DFT results

CaY2O4 (Pnma) | r2SCAN | volume: 13.8 Å³/atom
Bi2Nb3S6 (P63/mcm) | a learned potential, on slabs that it relaxed and DFT didn't | mean surface energy of the equilibrium shape, from slabs that a learned potential relaxed and DFT didn't: 0.88 J/m² | share of the equilibrium shape on its main form of face, from slabs that a learned potential relaxed and DFT didn't: 35 % | flatness of the equilibrium shape, from slabs that a learned potential relaxed and DFT didn't: 1.83 | elongation of the equilibrium shape, from slabs that a learned potential relaxed and DFT didn't: 1 | sphericity of the equilibrium shape, from slabs that a learned potential relaxed and DFT didn't: 0.90
HfMoN2 (P63/mmc) | r2SCAN | formation energy: -0.90 eV/atom
TaSbO4 (Pnna) | r2SCAN | shear modulus: 52 GPa | Young's modulus: 134 GPa
columbite MnNb2O6, (311) facet | r2SCAN | surface energy: 1.01 J/m2
Sr3Nb2O7 (I4/mmm) | r2SCAN | elongation of the equilibrium shape: 1 | flatness of the equilibrium shape: 1.15 | share of the equilibrium shape on its main form of face: 29 % | mean surface energy of the equilibrium shape: 1.053 J/m² | formation energy of a 5 nm particle: -2.951 eV per atom | sphericity of the equilibrium shape: 0.92
Mo (Im-3m), dilute P solute | r2SCAN | heat of solution of P on Mo's site: -0.05 eV | heat of solution of P on Mo's site at saturation: 1.38 eV | change of volume by one atom of P on Mo's site: -4.6 Å³
Ca3MgTi8F40 (Cm), (011) facet | r2SCAN | surface energy: 0.22 J/m2
Cd2SnSiP4 (I-4) | HSE06 | calculated least direct gap: 2.03 eV
Ta2V3Mn (R-3m), (0001) facet, spin-paired calculation | r2SCAN | surface energy: 3.51 J/m2
langasite-type Sr3Fe3TaSi2O14, (10-10) facet | r2SCAN | ionization energy: 5.88 eV
La2Bi2Ti3O12 (Pc) | r2SCAN | bulk modulus: 101 GPa
4H-SiC | QSGW with the vertex | band gap by QSGW with the vertex: 3.65 eV | least direct gap by QSGW with the vertex: 4.87 eV; vs lab value: band gap 3.26 eV (4H, 300 K); SiC (3C, F-43m): smallest direct gap 6.0 eV (298 K)
beta-Ag3VO4, (101) facet | r2SCAN | surface energy: 0.45 J/m2
Zn16Ge15SiO48 (R3) | r2SCANh | calculated band gap with spin-orbit coupling: 4.34 eV | density: 6.26 g/cm³ | energy above competing phases: 25 meV/atom
LiTaSiO5 (P21/c) | r2SCAN | volume: 11.9 Å³/atom; vs lab value: volume 11.91 Å³/atom (diffraction)
LiTa3O8 (P21/c) | r2SCAN | net magnetic moment: 0.00 μB/atom
InMo3Te3 (P63/m), (10-10) facet | r2SCAN+rVV10 | surface energy: 0.26 J/m2
Ge2SiS6 (Ibam) | r2SCAN+rVV10 | formation energy: -0.47 eV/atom
NaInS2 (R-3m) | HSE06 | calculated least direct gap: 3.03 eV | calculated band gap with spin-orbit coupling: 2.80 eV; vs lab value: band gap 2.3 eV
double perovskite La2ZnPtO6 | r2SCAN+U, scaled to measurement | energy of Mn²⁺'s emission from r2SCAN+U: 1.68 eV
MgPdIn3 (C2/m) | r2SCAN+rVV10 | bulk modulus: 62 GPa
Pm16MoSe7O48 (P-1) | r2SCAN | volume: 13.1 Å³/atom
ZnCo3Fe8O16 (P-4m2) | r2SCAN | shear modulus: 69 GPa | Young's modulus: 184 GPa